crystal & method & Debye characteristic temperature [K] & observed \\
\hline
half-Heusler LuPtBi & r2SCANh & 223 & Debye temperature = 190 K (cubic half-Heusler, calorimetric, specific heat) \\
aluminium arsenide (AlAs) & HSE06+D3 & 405 & Debye temperature = 417 K (cubic, 300 K) \\